DFT results

Crystal, Symmetry, Case, lab value, Theory, Computed band-gap energy [eV]
sodium indium sulfide NaInS2, R-3m, "(11-20) slab, 7.6 Å film", bulk NaInS2 (R-3m): band gap 2.3 eV, HSE06@PBE, 3.28
Ir3Te5Se, Cm, -, -, PBE, 0.00
scheelite GeHfO4, -, -, -, HSE06@PBE, 6.07
chromium tantalum oxide CrTaO4, I41md, "(1 1 0) slab, 4.6 Å film", "bulk CrTaO4 (alloy, P42/mnm): band gap 2.82 eV (UV-vis diffuse reflectance)", HSE06, 3.63